We ran DFT (r2SCAN) on rhombohedral MgCdAlIn₃S₈ [R3m] and found that its ΔEf is -1.00 eV atom⁻¹.
We ran DFT-PBE on a trigonal intermetallic PtCu₂(112̄0) slab [P3̄m1] (4.0 Å film) and found that its work function φ is 4.84 eV.
We ran DFT-PBEsol on an ultrathin sheet of Al₅GaTe₂Se₄ (remark: doubtful) and found that its electron affinity is 3.97 eV.
When a rhombohedral Si₂CGe(112̄0) slab [R3m] (3.4 Å film) is calculated with PBE+D3(BJ) (remark: doubtful: it includes the strain energy of another functional's geometry), the surface energy γ is 0.62 J/m^2.
We ran DFT-PBEsol on monoclinic ordered Ga₀.₆Al₀.₄N [Cm] and found that its V/N is 11.0 Å³/atom.
We ran HSE06@PBE on a 4H-SiC(101̄0) slab [P6₃mc] (10.7 Å film, hydrogen-capped) and found that its calculated energy gap is 3.59 eV. In experiments on bulk SiC (4H polytype, P63mc), the band gap is 3.26 eV.
When a rhombohedral zirconium nitride Zr₃N₂(0001) slab [R3̄c] (10.5 Å film) is calculated with DFT (LDA) (remark: doubtful: it includes the strain energy of another functional's geometry), the surface energy γ is 2.77 J/m^2.
When the (100) surface of FeCoNi [I4mm] (6.1 Å film) is calculated with PET-OMat-S (machine-learned potential), the surface energy γ is 2.42 J/m^2.
When a Sm-type Li(112̄0) slab (7.7 Å film) is calculated with vdW-DF-cx, the surface energy γ is 0.59 J/m^2.
We ran DFT (r2SCAN) on substitutional vanadium on the tungsten site in hexagonal tungsten molybdenum carbide WMo₂C₃ [P6̄m2] (1 in 4) and found that its substitutional energy is 0.04 eV.
We ran DFT-PBEsol on substitutional antimony on the molybdenum site in a sheet of tantalum molybdenum sulfide TaMoS₄ (16.7% Sb) and found that its work function φ is 5.82 eV.
We ran DFT (r2SCAN) on a trigonal ordered In₀.₅Ga₀.₅Sb(112̄0) slab [P3m1] (9.1 Å film) and found that its surface energy γ is 0.39 J/m^2.
When trigonal silver copper chloride AgCuCl₂ [P3m1] is calculated with DFT-PBE (remark: without LO-TO splitting), the highest-frequency Γ mode without LO–TO splitting is 237 cm⁻¹.
When rhombohedral intermetallic Ni₂AgSn [R3̄m] (under +1.6% of biaxial strain in the (111) plane) is calculated with rev-vdW-DF2, the density of states within about 0.4 eV of the Fermi energy is 0.615 states/eV per atom.
When rhombohedral ordered In₀.₈Ga₀.₂P [R3m] is calculated with DFT-PBE, the harmonic mean of the directional hole effective masses is 0.127 m0.
When orthorhombic zirconium tantalum carbide ZrTa₂C₃ [Immm] is calculated with DFT (r2SCAN), the density of states within about 0.2 eV of the Fermi energy is 0.278 states/eV per atom.